Calculated properties

Calculations on LiAlBiNbO6 (Pm) with CHGNet 0.3.0 (machine-learned potential) (remark: doubtful: it relaxed to a cell whose proportions differ from the given one's by over 8%) yield a lowest optical phonon at the zone centre (negative if imaginary) of 60.65 cm⁻¹.

With DFT-r2SCAN, we obtain for PtLi4 intermetallic (Im-3m, #229) a density of states within about 0.2 eV of the Fermi level of 0.206 states/eV per atom.

With DFT-r2SCAN, we obtain for CdAl2SnO6 (cadmium aluminum tin oxide) (P-6m2, #187) an energy of formation of -1.8 eV per atom.

With DFT-PBE, we obtain for Li2TaAsO6 (R3, #146) (+2.4% biaxial strain in the (0001) plane, other dimensions held) (remark: doubtful) a hole mass (harmonic mean over directions) of 4.056 m_e.

With LDA+U, we obtain for ScBi2FeO6 (R3) (+2.25% biaxial strain in the (0001) plane, other dimensions held) (remark: not the ground state) a calculated band gap of 2.1 eV.

Calculations on an isolated sheet of WS2 (tungsten sulfide) (+2% biaxial strain in its plane) with WC (remark: without LO-TO splitting) yield a top optical phonon of 426 cm⁻¹.

With DFT-PBEsol, we obtain for Sr2AlTaO6 (strontium aluminum tantalum oxide) (I4/m, #87) (remark: without LO-TO splitting) a top optical phonon of 858 cm⁻¹.

With SevenNet-l3i5 (machine-learned potential), we obtain for ZrV3Si2Ge2 (Pm, #6) (remark: without LO-TO splitting) a top optical phonon of 437 cm⁻¹.

With DFT-PBEsol, we obtain for Hf4NbN5 (hafnium niobium nitride) (I4/mmm, #139) a lattice constant a of 3.160 Å, a lattice constant c of 22.44 Å, a density of 13.00 g/cm³, a mean distance to the nearest neighbour of 2.219 Å, a shortest distance from N to its first shell of neighbours of 2.180 Å and a longest distance from N to its first shell of neighbours of 2.266 Å.

With GFN1-xTB (tight binding), we obtain for Mo3WS8 (Imm2) (+0.5% uniaxial strain along [100]) (remark: doubtful: it relaxed to a cell whose proportions differ from the given one's by over 8%) a mean electron mass of 0.82 electron masses.

With optB88-vdW, we obtain for HfMoSe3Te (P3m1) an energy of formation of -0.7 eV per atom.

In experiments on unstrained TiO2 (P42/mnm), the volume is 10.39 Å³/atom (300 K, diffraction). Calculations on rutile TiO2 (P4_2/mnm, #136) (-1.5% biaxial strain in the (110) plane) with PET-MAD-S 1.6 (machine-learned potential) yield a volume of 10 Å³ per atom.

Calculations on HfTi4N5 (I4/m) (-1.5% biaxial strain in the (100) plane) with DFT-PBEsol yield a calculated band gap of 0.0 eV.

Calculations on MgZnTe2 (magnesium zinc telluride) (P3m1, #156) with MACE-MPA-0+D3(BJ) (machine-learned potential) yield a volume of 31 Å³ per atom.

With DFT-PBEsol, we obtain for SnGe2Si3N8 (C2, #5) (+2% biaxial strain in the (001) plane) (remark: doubtful) a hole mass (harmonic mean over directions) of 1.387 m_e.

With GLLB-SC, we obtain for ZrTiO4 (zirconium titanium oxide) (Cm, #8) (+1.6% uniaxial strain along [010], other dimensions held) a mean electron mass of 7.95 electron masses.